r2SCAN+rVV10 run on Th2SiO6 in C2, no. 5 finished: lowest optical phonon frequency = 103 cm^-1, highest Γ-point phonon frequency including LO–TO splitting = 1098 cm^-1, total width of the hyperbolic bands = 478 cm^-1
r²SCAN run on AlLiH4 in I-4, no. 82 (remark: without LO-TO splitting) finished: ω_max(Γ) = 1898 cm^-1; vs measured: AlLiH4 (P21/c): highest zone-centre phonon = 1837 cm⁻¹ (Raman)
r²SCAN run on LaRuGeH in P4/nmm finished: average volume per atom = 17.3 Å³/atom
Boltzmann equation in PET-OMat, on a structure that the potential relaxed and DFT didn't run on VCu3Te2S2 in P-42m, no. 111, temperature: 300 finished: orientationally averaged κph at T = 300 K from the BTE with MLIP force constants = 2.87 W m⁻¹ K⁻¹, largest principal value of the lattice thermal conductivity tensor at 300 K (machine learning interatomic potential, phonon BTE) = 3.16 W m⁻¹ K⁻¹, phonon thermal conductivity κph in the direction where it is lowest, from the Boltzmann equation with an ML potential at 300 K = 2.31 W m⁻¹ K⁻¹, ratio of κL along the most conductive direction to that along the least conductive at 300 K (Boltzmann transport, ML interatomic potential) = 1.37, direction-averaged LTC in the isotopically pure limit at 300 K (MLP-based phonon BTE) = 2.91 W m⁻¹ K⁻¹, average phonon broadening relative to mode frequency at 300 K from the BTE with a machine-learning force field = 2.1 %
r²SCAN run on VTbO4 in I4_1/amd, no. 141 finished: high-frequency dielectric constant = 3.98, lowest optical phonon frequency = 90 cm^-1, highest Γ-point phonon frequency including LO–TO splitting = 968 cm^-1, Reststrahlen band width (Re ε < 0) within 770–1250 cm⁻¹ = 115 cm^-1
r²SCAN run on Ga3Ti2Hf3H in P6_3/mcm, no. 193 finished: density = 9.67 g cm⁻³, signed distance to the hull of all other phases (positive above) = 10 meV atom⁻¹, atomization energy per atom = 4.93 eV per atom, density of states at the Fermi level = 0.21 per eV per atom
r²SCAN run on hexagonal LaCl3 finished: density = 3.77 g cm⁻³, signed distance to the hull of all other phases (positive above) = -450 meV atom⁻¹, atomization energy per atom = 4.75 eV per atom; vs measured: density = 3.84 g/cm³ (298 K), cohesive energy = 4.84 eV per atom (heats of formation)
r2SCAN+D4 run on Y2GeBr2 in R-3m, no. 166 finished: formation energy = -1.70 eV per atom
r²SCAN run on Mo2ScB4 in Immm, no. 71 finished: root-mean-square Fermi speed ⟨v_F²⟩^(1/2) = 5.94 10⁵ m/s
r²SCAN run on GaNb12Ge2Te in Fm-3, no. 202 finished: average volume per atom = 17.4 Å³/atom
PBEsol, quasi-harmonic to first order run on Pb2CdPd5Mg2 in I4/m, no. 87 finished: direction-averaged linear CTE at 300 K from PBEsol = 18.6 ×10⁻⁶ K⁻¹, average Grüneisen parameter at 300 K (PBEsol) = 2.67, PBEsol thermal pressure coefficient at 300 K = 6.24 MPa/K
an independent-particle absorption spectrum (r2SCAN, shifted to HSE06's gap) run on KICl4 in P4/mcc, no. 124 (remark: by direct transitions alone, 0.75 eV above the indirect gap) finished: absorption onset (α = 1 μm⁻¹) = 3.82 eV
r2SCAN+rVV10 run on BaCN2 in Pnnm, no. 58 finished: pressure coefficient of the mean refractive index = 9.46 10⁻³ per GPa, largest stress-optical coefficient = 81.8 per TPa, maximum M2 (longitudinal acoustic mode) = 16.38 10⁻¹⁵ s³/kg, maximum Brillouin figure of merit n⁷p²/(ρv) = 525.3 10⁻⁹ m² s/kg
r²SCAN run on Al16Rh7Li6 in Fm-3m, no. 225 finished: red-green coordinate a* minus yellow-blue coordinate b* = 0.00
r²SCAN run on ZrHfSr2O6 in P2_1/c, no. 14 finished: static dielectric constant = 32.6
r2SCAN+rVV10 run on Sn3Sr2Li in P6/mmm, no. 191 finished: spin polarization of the current (negative for minority spin) = 0.0 %, root-mean-square Fermi speed ⟨v_F²⟩^(1/2) = 5.18 10⁵ m/s, smallest principal value of the plasma frequency tensor = 1.82 eV, ρ0λ = 39.7 10⁻¹⁶ Ω m², ρλ along the best axis = 20.4 10⁻¹⁶ Ω m², resistivity–mean free path product along the least favorable axis = 75.6 10⁻¹⁶ Ω m²
r²SCAN run on IrThGe in P-62m, no. 189 finished: theoretical band gap Eg = 0.00 eV
r2SCAN+rVV10, averaged at 300 K run on CaMgTe2 in R-3m finished: ⟨mh*⟩ = 0.57 m₀
r²SCAN run on ZrNbMo4 in P4/mmm finished: average volume per atom = 16.9 Å³/atom
a calculation of effective masses (r2SCAN on HSE06's structure, without spin-orbit coupling) run on CsBa2Ta3O10 in P4/mmm finished: energy separation to the next band at the valence band maximum = 0.00 eV, smallest vertical gap to the next band up among states near the conduction band edge = 0.62 eV, smallest separation ΔE_min to the next band for near-edge hole states = 0.00 eV
r2SCAN+D4 run on CdBrF in R-3m, no. 166 finished: density = 5.57 g cm⁻³, signed distance to the hull of all other phases (positive above) = 12 meV atom⁻¹
r²SCAN run on In2KF7 in Cmmm, no. 65 finished: formation energy = -2.91 eV per atom
r2SCAN, for the best-conducting or the mean polarisation run on AuRb2 in Fm-3m, no. 225 finished: lowest plasmon resonance energy (max-conductivity or avg. polarization) = 2.53 eV
r²SCAN run on Ca5P8 in C2/m finished: magnetization M = 0.00 Bohr magnetons per atom
GW (G0W0 from r2SCAN) run on ZnLiN in P6_3mc, no. 186, start: r²SCAN finished: theoretical band gap Eg = 1.41 eV; vs measured: ZnLiN (F-43m): band gap = 1.91 eV (at an unstated temperature)
r2SCAN+rVV10 run on BeN3Cl in P2_1/m, no. 11 finished: formation energy = -0.45 eV per atom
r²SCAN run on Si2ON2 in Pbcn finished: magnetization M = 0.00 Bohr magnetons per atom
r2SCAN+rVV10 run on Rb2KBi in P63/mmc finished: density = 3.63 g cm⁻³, signed distance to the hull of all other phases (positive above) = 1 meV atom⁻¹, atomization energy per atom = 1.78 eV per atom
r2SCAN+rVV10, from the optical spectrum run on SnSb in F-43m finished: Drude plasma frequency = 4.23 eV
HSE run on LaGeBO5 in P3_1, no. 144 finished: theoretical band gap Eg = 6.09 eV
r²SCAN run on CuBa2Si in P6_3/mmc, no. 194 finished: formation energy = -0.32 eV per atom
r2SCAN+rVV10 run on GaPdO2 in R-3m, no. 166, wavelength: 633, thickness: 10 finished: smallest principal plasma frequency ħω_p = 1.06 eV, spectral width of the transparent region above the lowest plasmon frequency = 0.29 eV, reflectance at 633 nm = 32 %, −ε1/ε2 at 633 nm = 0.00, L* = 62, colour coordinate a* = 3